Simulation summary

| Compound | Space group | Case | Functional | Remark | Result | lab value |
|---|---|---|---|---|---|---|
| Cr2GaN | R3m | FM state | DFT (PBEsol) | - | density of electronic states g(E) within roughly 0.4 eV on either side of the Fermi level 1.036 states/eV per atom; spin polarisation near the Fermi level 8.75 %; largest single-site spin moment (m_max) 0.298 μB | Cr2GaN (P63/mmc): ordered moment = 1.56 μB (for Cr, 6 K, neutron powder diffraction) |
| Ti2WCo6Ni3 | R3m | - | SevenNet-l3i5 (machine-learned potential) | without LO-TO splitting | maximum zone-center phonon frequency (no LO-TO splitting) 290 cm-1 | - |
| C10H8BrP3O2 | P2_1/m | - | r2SCAN+D3(BJ) | - | calculated band gap Eg 2.53 eV | - |
| TaAs2 | C2/m | - | hybrid DFT (HSE06) | - | calculated band gap Eg 0.00 eV | - |
| tantalum disulfide (TaS2) | P-6m2 | - | r2SCAN+D3(BJ) | - | volume per atom 19.4 A^3/atom | TaS2 (Fmm2): volume = 35.06 Å³/atom (diffraction) |
| cubic Laves phase YCo2 | Fd-3m | -1.6% biaxial strain in the (111) plane | PBEsol+SOC | - | density of electronic states g(E) within roughly 0.2 eV on either side of the Fermi level 1.333 states/eV per atom; largest single-site spin moment (m_max) 0.912 μB; largest magnitude of the atomic orbital moment μL 0.071 μB | - |
| In2PdAu3Sn3 | P3m1 | - | DFT (PBEsol) | - | volume per atom 22.8 A^3/atom | - |
| MgSn2Cl6 | C2/m | - | DFT (r2SCAN) | - | electron effective mass m* 0.63 m_0 | - |
| Nb3W3Ga2 | R32 | (11-20) in-plane biaxial strain of +1.5%, no out-of-plane cell relaxation | DFT (r2SCAN) | - | mean NN distance 2.623 Å; minimum first-shell distance around W 2.546 Å; distance from W to its farthest first-shell neighbor 3.194 Å | - |
| BaSc2FeO6 | R-3 | - | HSEsol | - | calculated band gap Eg 2.83 eV | - |
| Sn4GeSiC2 | Pm | +4.5% strain along the [100] axis, no transverse cell relaxation | DFT (PBEsol) | - | density of electronic states g(E) within roughly 0.2 eV on either side of the Fermi level 0.271 states/eV per atom; energy difference ΔE with respect to the unstrained lattice 18.51 meV per atom; uniaxial stress (tension positive) 5.714 GPa | - |
| YLuO3 | R-3c | - | DFT (PBEsol) | - | E_form -3.48 eV atom⁻¹ | - |